1. Sr2H3NO6 (P-62m): MACE-MPA-0 (machine-learned potential) volume 12 Å³/atom; vs expt.: volume 11.20 Å³/atom (293 K, diffraction)
2. Zn2NCl (#160): PET-OMat-S+D3(BJ) (machine-learned potential) volume 17 Å³/atom
3. Mg2Ge2C2SeS (Fmm2): r2SCAN volume 17 Å³/atom
4. Li2Ga2TaVS8 (#12): PBEsol volume 19 Å³/atom
5. ordered Al0.5In0.5N (#115): PBE volume 13 Å³/atom
6. ScTaFe (Fmmm): PBEsol volume 16 Å³/atom
7. ScInO3 (#155): PBE volume 13 Å³/atom
8. SrMgO2 (#62): rigid-ion Morse (force field) volume 14 Å³/atom
9. zinc-blende gallium phosphide (#216): PBE+D4 volume 20 Å³/atom; vs expt.: volume 20.24 Å³/atom (diffraction)
10. ordered Sn0.75Ge0.25O (#4): rev-vdW-DF2 volume 18 Å³/atom
11. ordered K0.25Na0.75CuMoN2 (#119): PET-OMAD-S (machine-learned potential) volume 15 Å³/atom
12. Cu3Au-type PdCu3: MEAM (force field) volume 12 Å³/atom; vs expt.: volume 12.56 Å³/atom (diffraction)
13. BaLiTeF (P4/nmm): SevenNet-l3i5+D3(BJ) (machine-learned potential) volume 24 Å³/atom
14. HfPtS2Se2 (#6): PBE+D3(BJ) volume 21 Å³/atom
15. ordered Si0.625Ge0.375 (#215): MACE-MPA-0 (machine-learned potential) volume 21 Å³/atom
16. KCuS2 (#63): PBEsol volume 29 Å³/atom
17. ZrSnS4 (#74): PET-MAD-S 1.6+D3(BJ) (machine-learned potential) volume 23 Å³/atom
18. TiRe2 (#194): PBEsol volume 16 Å³/atom
19. ordered WSe1.5S0.5 (#8): r2SCAN+D3(BJ) volume 20 Å³/atom
20. indium antimonide-I: PET-OMat-S+D3(BJ) (machine-learned potential) volume 35 Å³/atom; vs expt.: volume 34.12 Å³/atom (diffraction)
21. Ru4GeP (#99): optB86b-vdW volume 14 Å³/atom
22. ordered InAs0.5P0.5 (#115): PBE volume 28 Å³/atom
23. ordered W0.5Mo0.5SSe (#8): PET-OMat-S+D3(BJ) (machine-learned potential) volume 19 Å³/atom
24. ordered NiGe0.5Si0.5 (#4): MACE-MPA-0 (machine-learned potential) volume 12 Å³/atom